Simulation summary

Formula & Symmetry & Case & measured & Theory & Remark & Result \\
\hline
W & Fd-3m & +1.5% biaxial strain in the (001) plane & - & LDA & - & average DOS within approximately ±0.2 eV of the Fermi level 1.274 states/eV per atom; E_strained − E_unstrained 3.133 meV/atom; average in-plane stress (tensile positive) 2.402 GPa \\
intermetallic TaAu3 & Pmmn & - & - & AM05 & - & average DOS within approximately ±0.2 eV of the Fermi level 0.341 states/eV per atom \\
vanadium nickel silicide VNiSi & P6_3/mmc & - & - & AM05 & - & average DOS within approximately ±0.2 eV of the Fermi level 0.952 states/eV per atom; energy relative to the Pnma phase 78.64 meV/atom \\
intermetallic TaMnPd6 & P4/mmm & P = 10 GPa & - & r2SCAN-L & - & average DOS within approximately ±0.2 eV of the Fermi level 0.268 states/eV per atom; degree of spin polarisation around E_F 28.95 %; largest atomic spin magnetic moment 4.033 Bohr magnetons \\
kagome iron germanide & - & - & ordered moment = 1.5 μB (B35-type hexagonal kagome (CoSn type), single crystal, for Fe, neutron scattering) & r²SCAN & - & average DOS within approximately ±0.2 eV of the Fermi level 0.527 states/eV per atom; degree of spin polarisation around E_F 0.85 %; largest atomic spin magnetic moment 2.367 Bohr magnetons \\
intermetallic Mn4NiAl5 & P4/mmm & -1% (100) biaxial strain & - & r²SCAN & - & average DOS within approximately ±0.2 eV of the Fermi level 0.455 states/eV per atom; degree of spin polarisation around E_F -25.79 %; largest atomic spin magnetic moment 2.803 Bohr magnetons; E_strained − E_unstrained 2.510 meV/atom; average in-plane stress (tensile positive) -2.971 GPa \\
intermetallic Ni2PdAl & P4/mmm & in the PdPt2Al lattice & - & PBEsol+SOC & - & average DOS within approximately ±0.2 eV of the Fermi level 1.012 states/eV per atom; largest atomic spin magnetic moment 0.335 Bohr magnetons; maximum absolute site-resolved orbital moment m_orb 0.033 Bohr magnetons \\
Ti4InN2S & P-6m2 & +2.4% (11-20) biaxial strain, out-of-plane dimension fixed & - & HSEsol & - & average DOS within approximately ±0.2 eV of the Fermi level 0.398 states/eV per atom; E_strained − E_unstrained 19.60 meV/atom; average in-plane stress (tensile positive) 9.524 GPa \\
hafnium vanadium antimonide Hf6VSb2 & P-62m & P = 3 GPa & - & GGA-PBEsol & - & average DOS within approximately ±0.2 eV of the Fermi level 0.738 states/eV per atom \\
intermetallic Ti5Ta & P-62m & - & - & LDA & - & average DOS within approximately ±0.2 eV of the Fermi level 1.569 states/eV per atom \\
ordered GaP0.8As0.2 & R-3m & in the In5P4As lattice & - & GGA-PBEsol & doubtful & average DOS within approximately ±0.2 eV of the Fermi level 0.572 states/eV per atom \\
CeRuSbO & P4/nmm & in the CeRuAsO lattice & - & HSE & - & average DOS within approximately ±0.2 eV of the Fermi level 0.197 states/eV per atom; degree of spin polarisation around E_F -3.26 %; largest atomic spin magnetic moment 0.879 Bohr magnetons \\
intermetallic Hf4Mn & I4/m & - & - & LDA & - & average DOS within approximately ±0.2 eV of the Fermi level 0.987 states/eV per atom \\
AlB2-type VB2 & P6/mmm & - & - & TM & - & average DOS within approximately ±0.2 eV of the Fermi level 0.395 states/eV per atom; ⟨v_F⟩ 5.059 10⁵ m/s \\
intermetallic CoAgInBi & Pmn2_1 & - & - & r²SCAN & - & average DOS within approximately ±0.2 eV of the Fermi level 0.537 states/eV per atom \\
intermetallic Ir3Sn4 & R-3m & - & - & LDA & - & average DOS within approximately ±0.2 eV of the Fermi level 0.426 states/eV per atom \\
intermetallic CeRhIn & P-62m & +1.5% (0001) biaxial strain, out-of-plane dimension fixed & - & GGA-PBEsol & - & average DOS within approximately ±0.2 eV of the Fermi level 1.675 states/eV per atom; E_strained − E_unstrained 6.130 meV/atom; average in-plane stress (tensile positive) 3.319 GPa \\
Si7C & Pm & +1% (100) biaxial strain & - & MS-B86bl & - & average DOS within approximately ±0.2 eV of the Fermi level 0.045 states/eV per atom \\
V5Cr3 & P4/mmm & - & - & GGA-PBEsol & - & average DOS within approximately ±0.2 eV of the Fermi level 1.140 states/eV per atom \\
intermetallic FeRh2Al3 & P4/mmm & - & - & r²SCAN & - & average DOS within approximately ±0.2 eV of the Fermi level 0.356 states/eV per atom; Voigt–Reuss–Hill shear modulus 130.1 GPa; VRH Young's modulus 323.3 GPa; elastic modulus C11 374.3 GPa; elastic modulus C12 121.0 GPa; elastic modulus C13 130.0 GPa \\
intermetallic Sc4RuCo & I422 & - & - & AM05 & - & average DOS within approximately ±0.2 eV of the Fermi level 1.066 states/eV per atom \\
Hf & R-3m & - & - & GGA-PBEsol & - & average DOS within approximately ±0.2 eV of the Fermi level 1.025 states/eV per atom; ⟨v_F⟩ 3.707 10⁵ m/s \\
intermetallic SrAu4Bi4 & I4/m & - & - & HSEsol & - & average DOS within approximately ±0.2 eV of the Fermi level 0.253 states/eV per atom \\
ScMn2P2 & I4/mmm & - & - & BLYP & - & average DOS within approximately ±0.2 eV of the Fermi level 0.762 states/eV per atom; degree of spin polarisation around E_F -34.28 %; largest atomic spin magnetic moment 0.845 Bohr magnetons \\
Sr2Si3 & Cmcm & - & - & r2SCAN-L & - & average DOS within approximately ±0.2 eV of the Fermi level 0.490 states/eV per atom \\
MoNi3Co2 & P-6m2 & - & - & vdW-DF-C09 & - & average DOS within approximately ±0.2 eV of the Fermi level 1.116 states/eV per atom; degree of spin polarisation around E_F -48.14 %; largest atomic spin magnetic moment 1.590 Bohr magnetons \\
Y2Ni2CGe2 & C2/m & at 8 GPa & - & GGA-PBEsol & - & average DOS within approximately ±0.2 eV of the Fermi level 0.713 states/eV per atom \\
Ti2Te3 & R-3 & -1.5% biaxial strain in the (10-10) plane & - & GGA-PBEsol & - & average DOS within approximately ±0.2 eV of the Fermi level 0.655 states/eV per atom; E_strained − E_unstrained 4.249 meV/atom; average in-plane stress (tensile positive) -1.961 GPa \\
B2 HfRu & Pm-3m & +1.5% [111] uniaxial strain & - & BLYP & - & average DOS within approximately ±0.2 eV of the Fermi level 0.278 states/eV per atom; ⟨v_F⟩ 6.007 10⁵ m/s; E_strained − E_unstrained 2.019 meV/atom; stress along the uniaxial loading direction (positive for tension) 2.405 GPa \\
manganese nitride Mn8N & Fm-3m & - & - & GGA-PBEsol & doubtful & average DOS within approximately ±0.2 eV of the Fermi level 0.852 states/eV per atom; degree of spin polarisation around E_F -29.05 %; Voigt–Reuss–Hill shear modulus 135.6 GPa; VRH Young's modulus 340.9 GPa; elastic modulus C11 349.0 GPa; elastic modulus C12 176.2 GPa \\
ordered RhPdSb0.5As0.5 & P4mm & +2% [110] uniaxial strain & - & GGA-PBEsol & - & average DOS within approximately ±0.2 eV of the Fermi level 0.159 states/eV per atom; E_strained − E_unstrained 3.581 meV/atom; stress along the uniaxial loading direction (positive for tension) 3.425 GPa \\
cobalt aluminum germanide Co4Al3Ge & Pmmm & -1% [001] uniaxial strain & - & GGA-PBEsol & - & average DOS within approximately ±0.2 eV of the Fermi level 0.545 states/eV per atom; degree of spin polarisation around E_F 42.29 %; largest atomic spin magnetic moment 0.407 Bohr magnetons; magnetocrystalline anisotropy K per atom (K > 0 for an easy axis) 0.000 meV/atom; magneto-crystalline anisotropy energy (MAE) per volume (positive values favour an easy axis) -0.003 MJ/m³; orbital magnetic moment μ_L of the most magnetic species 0.014 Bohr magnetons \\